compound & space group & system & functional & remark & calculated maximum gap around the Fermi energy [eV] & calculated gap between the highest occupied and lowest unoccupied levels [eV] & expt. \\
\hline
WMoSe4 & P-6m2 & As substituting for Se (next to 3 W), 1 in 16 & r2SCAN+D3(BJ) & - & 0.625 & 0.000 & Mo0.5W0.5Se2 (monolayer, P63/mmc): optical gap = 1.63 eV (monolayer, 12 K, photoluminescence) \\
ordered CdS0.25Se0.75 & Cm & - & RPBE & - & 0.918 & 0.918 & - \\
NbO2 & I41/a & neutral H(i) center, 24-atom supercell & DFT (r2SCAN) & - & 0.240 & 0.000 & NbO2 (distorted rutile, body-centred tetragonal, I41/a): band gap = 0.88 eV (film, resistance versus temperature) \\
CoLiF4 & P21/c & neutral V(Li) center, 36-atom supercell & r2SCAN+rVV10 & not the ground state & 0.838 & 0.000 & - \\
ordered In0.5Al0.5P & P3m1 & - & DFT (PBEsol) & - & 1.379 & 1.379 & In0.5Al0.5P (alloy, F-43m): smallest direct gap = 2.69 eV (film, 5 K) \\
AlGa5As6 & P3m1 & In(Ga) center (site 3 of 5), on 1 of 15 sublattice sites & HSE06@PBE & - & 1.231 & 1.231 & - \\
Ge3Si3N8 & P-6 & In substituting for Ge, 1 in 6 & DFT (PBE) & doubtful: the moment doesn't fit the electron count, so bands are partly filled on this k-mesh & 2.461 & 0.000 & - \\
antifluorite Na2S & - & neutral V(S) center, 48-atom supercell & PBE+D3(BJ) & - & 1.688 & 1.137 & - \\
WSSe & - & two-dimensional structure & hybrid DFT (HSE06) & - & 2.296 & 2.296 & - \\
HgCdSTe & P3m1 & - & TPSS & - & 0.237 & 0.000 & - \\
BiSbTe3 & P1 & neutral V(Te) center (site 9 of 9), 30-atom supercell & r2SCAN+D3(BJ) & - & 0.366 & 0.366 & - \\
MoO3 & Pnna & - & DFT (r2SCAN) & - & 2.234 & 2.234 & MoO3 (orthorhombic alpha-MoO3, Pnma): band gap = 3.2 eV \\
InS & - & two-dimensional structure & hybrid DFT (HSE06) & - & 2.684 & 2.684 & - \\
Mg2Hg2SeS3 & Fmm2 & - & rSCAN & - & 1.319 & 1.319 & - \\
rock-salt SrO & - & K(Sr) center, on 1 of 16 sublattice sites & DFT (PBEsol) & - & 3.290 & 0.000 & undoped SrO (Fm-3m): band gap = 5.7 eV \\
ZrSiO4 & I41/amd & - & DFT (PBE) & - & 4.592 & 4.592 & band gap = 6.5 eV (body-centred tetragonal, approximate) \\